Within GGA-PBE, AlB2-type ScB2 (P6/mmm) is found to have a volume of 10.0 Å³ per atom. When it is measured, the volume is 10.08 Å³/atom (diffraction).

Cu5Sn2S7 (C2) was studied in GGA-PBE, where its volume equals 20.1 Å³ per atom. Experiment gives it a volume of 19.59 Å³/atom (293 K, diffraction).

RaIr4B4 (P4_2/n) was studied in r²SCAN, where its volume equals 13.7 Å³ per atom.

Within r2SCAN+U, Rb2V5O10 (P1) is found to have a volume of 14.8 Å³ per atom.

Within r²SCAN, RbAl2F6 (R-3m) is found to have a volume of 14.4 Å³ per atom.

MgH2 (Pmmm) was studied in r²SCAN, where its volume equals 12.1 Å³ per atom. In experiments on MgH2 (P42/mnm), the volume is 10.27 Å³/atom (diffraction).

Ni2Be9B (R3m) was studied in r²SCAN, where its volume equals 7.8 Å³ per atom.

C40 MoSi2 was studied in r²SCAN, where its volume equals 13.3 Å³ per atom. In the lab, MoSi2 (I4/mmm) shows a volume of 13.42 Å³/atom (diffraction).

MnFeCo2P2 (P2_1/m) was studied in GGA-PBE, where its volume equals 11.1 Å³ per atom.

Within r2SCAN+rVV10, CsCu3Se2 (P-3m1) is found to have a volume of 28.5 Å³ per atom.

Within r²SCAN, K2SrP4O12 (I-4) is found to have a volume of 14.8 Å³ per atom. Experimentally, K2SrP4O12 (I-4) has a volume of 14.74 Å³/atom (296 K, diffraction).

Li2Fe3NbO8 (Cc) was studied in r2SCAN+U, where its volume equals 10.6 Å³ per atom.